Simulation summary

ordered BaCdPBr0.75Cl0.25 (space group R3m)
functional: rev-vdW-DF2
heat of formation: -1.18 eV per atom

perovskite CrInO3(100) slab, t_film = 8.0 Å
functional: r²SCAN+rVV10
remark: not the ground state
maximum local spin moment: 2.540 Bohr magnetons

ordered Mg0.5Cd0.5HfTiO5 (space group Cm)
functional: PBEsol
heat of formation: -3.02 eV per atom

AgCu6(110) slab (space group Immm), t_film = 4.2 Å
functional: PBEsol
remark: doubtful
average DOS within approximately ±0.2 eV of the Fermi level: 0.363 states/eV per atom

HKS(100) slab (space group Cmcm), t_film = 9.3 Å
functional: r2SCAN
electron affinity: 0.98 eV

delafossite AgInO2
functional: HSE06
calculated bandgap energy: 1.64 eV
lab value: band gap = 2.05 eV (3-layer polytype, powder, diffuse reflectance)

Ag3AuHg4S4 (space group P-1)
functional: MACE-MPA-0 (machine-learned potential)
bulk modulus B: 18 GPa

O12Pb3SrTi4 (space group Amm2)
functional: DSH
calculated widest band gap in the vicinity of the Fermi level: 3.978 eV
calculated E_LUMO − E_HOMO: 3.978 eV

Mn2O7Ta2 (space group C2/m)
functional: HSE06
remark: not the ground state
calculated bandgap energy: 4.02 eV

Bi2Pd9Pt (space group P4/mmm), Zn_Pd (site 2 of 4), 1 of 18 replaced
functional: PBEsol
average DOS within approximately ±0.4 eV of the Fermi level: 0.805 states/eV per atom

CHfNNb (space group P3m1), V_Nb^× (next to 3 C and 3 N), 32-atom simulation cell
functional: r2SCAN
average DOS within approximately ±0.4 eV of the Fermi level: 0.305 states/eV per atom

AlIrO4 (space group P21/c)
functional: MACE-MPA-0 (machine-learned potential)
bulk modulus B: 192 GPa

Ni3Cu2Ga (space group P-3m1), (10-10) surface, 10.3 Å film
functional: LDA
remark: doubtful: it includes the strain energy of another functional's geometry
surface energy γ: 2.32 J/m2

CrPt6V (space group P4/mmm), Au_Pt (next to 8 Pt and 4 V), 1 of 24 replaced
functional: PBEsol
cell parameter a: 3.873 Å
lattice parameter c: 7.744 Å
average distance from the impurity site to the 12 nearest atoms: 2.748 Å
volume change per atom: 0.464 %

ordered Sn0.75Ge0.25SeS (space group P1)
functional: LDA
calculated bandgap energy: 1.27 eV

ordered Mg0.2Zn0.8S0.6Te0.4 (space group R3m)
functional: rev-vdW-DF2
remark: doubtful: it includes the strain energy of another functional's geometry
heat of formation: -0.70 eV per atom

Co4MoNb(10-10) slab (space group P-3m1), t_film = 4.0 Å
functional: PBEsol+DMFT
largest local d moment surviving at long times in the paramagnet: 0.545 Bohr magnetons
largest instantaneous d-shell magnetic moment: 1.817 Bohr magnetons
quasiparticle mass enhancement: 1.617

BaZn2 (space group Imma)
functional: PET-MAD-S 1.6 (machine-learned potential)
volume: 25.6 Å³/atom

HfSTe3W (space group Cm)
functional: r²SCAN+rVV10
bulk modulus B: 32 GPa

ordered In0.2Ga0.6Al0.2P (space group P1)
functional: r²SCANh
calculated widest band gap in the vicinity of the Fermi level: 2.258 eV
calculated E_LUMO − E_HOMO: 2.258 eV

Cd4SSe2Te (space group Pma2), neutral S-on-Se antisite (site 1 of 2), 32-atom cell, from the pure elements
functional: PET-OMAD-S (machine-learned potential)
defect formation enthalpy ΔH_f: -0.10 eV

Hf3Zr2Nb2N7 (space group R3m), Sn substituting for Hf (site 2 of 3), 16.7% Sn
functional: PBEsol
average DOS within approximately ±0.4 eV of the Fermi level: 0.309 states/eV per atom

Ga5AlP5As (space group P1), Te substituting for P (site 5 of 5), 1 in 10
functional: r2SCAN
substitution energy E_sub: 1.52 eV

ordered CdSe0.5Te0.5(010) slab (space group Cm), t_film = 8.9 Å
functional: HSE06
average nearest-neighbor distance: 2.660 Å
film thickness t from the outermost nuclear positions: 7.479 Å
smallest interatomic separation: 2.577 Å

MgPd7Te2 (space group Fmmm)
functional: GAM
average DOS within approximately ±0.4 eV of the Fermi level: 0.470 states/eV per atom

FeCl4 (space group Cmmm), neutral Fe interstitial, 30-atom cell, Cl-rich
functional: BEEF-vdW
remark: doubtful: it includes the strain energy of another functional's geometry
defect formation enthalpy ΔH_f: -0.60 eV

Nb2Si2W(100) slab (space group P4/mbm), t_film = 6.6 Å
functional: MS-PBEl
remark: doubtful: it includes the strain energy of another functional's geometry
surface energy γ: 2.46 J/m2

La2Ni2Sn (space group P4/mbm)
functional: MS-B86bl
average DOS within approximately ±0.4 eV of the Fermi level: 0.717 states/eV per atom

Bi2SSc2Sr2(100) slab (space group I4/mmm), t_film = 4.9 Å
functional: PBEsol
average DOS within approximately ±0.2 eV of the Fermi level: 1.343 states/eV per atom

Al5NiPt2Ru2 (space group P4/mmm)
functional: WC
average DOS within approximately ±0.4 eV of the Fermi level: 0.404 states/eV per atom

AsClNbO5Rb (space group P4/nmm)
functional: vdW-DF-cx
calculated widest band gap in the vicinity of the Fermi level: 3.361 eV
calculated E_LUMO − E_HOMO: 3.361 eV

ZrNi2Si2 (space group I4/mmm), Re substituting for Ni, 1 in 10
functional: PBEsol+DMFT
largest local d moment surviving at long times in the paramagnet: 0.050 Bohr magnetons
largest instantaneous d-shell magnetic moment: 0.983 Bohr magnetons